DFT results

Within SevenNet-0 (machine-learned potential), Al$_2$InGa$_3$Sb$_6$ [No. 5] is found to have a formation energy of 0.05 eV per atom.
Within PBEsol, a (11-20) slab of BaPbSSe [No. 160] (9.0 Å slab) (remark: doubtful: it includes the strain energy of another functional's geometry) is found to have a surface energy of 0.44 J/m².
As measured, Cu2O (Pn-3m) has a band gap of 2.17 eV (cuprite). Within LDA, cuprite (Cu$_2$O) is found to have a calculated band gap of 0.49 eV.
A (100) slab of Ta$_2$W$_2$CN$_3$ [No. 44] (4.4 Å slab) was studied in PBEsol, where its density of states within about 0.2 eV of the Fermi level equals 0.729 states/eV per atom.
Experimentally, Pd (Fm-3m) has a = 3.89 Å (native mineral) and a density of 12.02 g/cm³ (wrought metal). fcc Pd was studied in PBE, where its lattice constant a equals 3.941 Å, its density equals 11.55 g/cm³, its mean distance to the nearest neighbour equals 2.787 Å and its shortest distance between two atoms equals 2.787 Å.
Within PBEsol, a (110)-oriented film of HgS (~10 Å thick) is found to have an electron affinity of 5.01 eV.
Experiment gives bulk PbSe (phase not stated) a band gap of 0.27 eV (bulk). Within HSE06@PBE, a nanosheet of PbSe [No. 63] (4 ML) is found to have a calculated band gap of 1.35 eV.
A nanosheet of WMoSe$_3$Te [No. 12] (2 ML) was studied in r²SCAN+D3(BJ), where its mean distance to the nearest neighbour equals 2.559 Å, its height between the outermost atoms equals 10.24 Å and its mean spacing of the layers equals 6.564 Å.
Within PBE+D3, a (11-20) slab of Mg$_2$AsI [No. 160] (8.9 Å slab) (remark: doubtful: it includes the strain energy of another functional's geometry) is found to have a surface energy of 0.42 J/m².
Within PBE, a (110)-oriented film of AgSe (roughly 10 Å in thickness, outermost Se sites occupied by Br) is found to have a mean distance to the nearest neighbour of 2.561 Å, a height between the outermost atoms of 9.177 Å and a distance from a replaced site to the nearest atom of the rest of the film of 2.645 Å.
A nanosheet of β-GaSe [No. 194] (1 monolayer) was studied in r²SCAN+D3(BJ) (remark: doubtful: it includes the strain energy of another functional's geometry), where its formation energy equals -0.64 eV per atom.
The (100) surface of Lu2Al2GeSi [Imm2] (4.0 Å film) was studied in PBEsol, where its mean distance to the nearest neighbour equals 2.616 Å, its distance between the film's outermost nuclei equals 2.730 Å and its shortest distance between two atoms equals 2.427 Å.